{"formula": "MgHgS2", "sg": "I-42d", "xc": "r2SCAN", "remark": "without LO-TO splitting", "top optical phonon [cm⁻¹]": 356}
{"formula": "Ta3B2", "sg": "P4/mbm, no. 127", "xc": "r2SCAN", "remark": "without LO-TO splitting", "top optical phonon [cm⁻¹]": 614}
{"formula": "SrMg2BiSb", "sg": "P3m1, no. 156", "xc": "r²SCAN+rVV10", "remark": "without LO-TO splitting", "top optical phonon [cm⁻¹]": 242}
{"formula": "SrCuMgF6", "sg": "P-31c, no. 163", "xc": "r2SCAN", "remark": "has imaginary modes; without LO-TO splitting", "top optical phonon [cm⁻¹]": 539}
{"formula": "KIn(TeO3)2", "sg": "Pnma, no. 62", "xc": "r2SCAN", "remark": "without LO-TO splitting", "top optical phonon [cm⁻¹]": 807}
{"formula": "TmTaO4", "sg": "P2/c", "xc": "r2SCAN", "remark": "without LO-TO splitting", "top optical phonon [cm⁻¹]": 822}
{"formula": "clausthalite (PbSe)", "xc": "r²SCAN+rVV10", "remark": "without LO-TO splitting", "top optical phonon [cm⁻¹]": 44, "experiment": "zone-centre TO phonon = 5.4 meV (far-infrared reflection)"}
{"formula": "BaTiO3", "sg": "C2221, no. 20", "xc": "r2SCAN", "remark": "has imaginary modes; without LO-TO splitting", "top optical phonon [cm⁻¹]": 790, "experiment": "BaTiO3 (P4mm): highest zone-centre phonon = 515 cm⁻¹ (single crystal, Raman)"}
{"formula": "BaSrCu2S2F2", "sg": "P4mm, no. 99", "xc": "r2SCAN", "remark": "without LO-TO splitting", "top optical phonon [cm⁻¹]": 310}
{"formula": "Mn2GeSe4", "sg": "I-42m, no. 121", "xc": "r²SCAN+rVV10", "remark": "without LO-TO splitting", "top optical phonon [cm⁻¹]": 273}
{"formula": "RbNa2Au3As2", "sg": "R-3m", "xc": "r²SCAN+rVV10", "remark": "without LO-TO splitting", "top optical phonon [cm⁻¹]": 232}
{"formula": "MnPO4·H2O", "sg": "C2/c", "xc": "r²SCAN+U", "remark": "without LO-TO splitting", "top optical phonon [cm⁻¹]": 3320}
{"formula": "Cu2InGaS4", "sg": "I-4, no. 82", "xc": "r2SCAN", "remark": "without LO-TO splitting", "top optical phonon [cm⁻¹]": 341}
{"formula": "Cs5Au3H", "sg": "I4/mcm, no. 140", "xc": "r2SCAN", "remark": "without LO-TO splitting", "top optical phonon [cm⁻¹]": 629}
{"formula": "D022 VAl3", "xc": "r2SCAN", "remark": "without LO-TO splitting", "top optical phonon [cm⁻¹]": 401}
{"formula": "Nb4B3C2", "sg": "Cmcm", "xc": "r2SCAN", "remark": "without LO-TO splitting", "top optical phonon [cm⁻¹]": 776}
{"formula": "YScGe2O7", "sg": "C2, no. 5", "xc": "r2SCAN", "remark": "without LO-TO splitting", "top optical phonon [cm⁻¹]": 914}
{"formula": "t-HfO2", "xc": "r2SCAN", "remark": "without LO-TO splitting", "top optical phonon [cm⁻¹]": 676, "experiment": "HfO2 (P21/c): highest zone-centre phonon = 773 cm⁻¹ (Raman scattering)"}
{"formula": "Na2PtF6", "sg": "P321, no. 150", "xc": "r2SCAN", "remark": "without LO-TO splitting", "top optical phonon [cm⁻¹]": 603}
{"formula": "Ba2OI2", "sg": "Ibam, no. 72", "xc": "r²SCAN+rVV10", "remark": "without LO-TO splitting", "top optical phonon [cm⁻¹]": 390}
{"formula": "Sr2AlRuO6", "sg": "Fm-3m, no. 225", "xc": "r2SCAN", "remark": "without LO-TO splitting", "top optical phonon [cm⁻¹]": 820}
{"formula": "SrPb2O2Se", "sg": "P21/m", "xc": "r2SCAN", "remark": "without LO-TO splitting", "top optical phonon [cm⁻¹]": 522}
{"formula": "CoV3O8", "sg": "P1, no. 1", "xc": "r²SCAN+U", "remark": "without LO-TO splitting", "top optical phonon [cm⁻¹]": 989}
{"formula": "MnTi2O5", "sg": "Cmcm, no. 63", "xc": "r²SCAN+U", "remark": "without LO-TO splitting", "top optical phonon [cm⁻¹]": 758}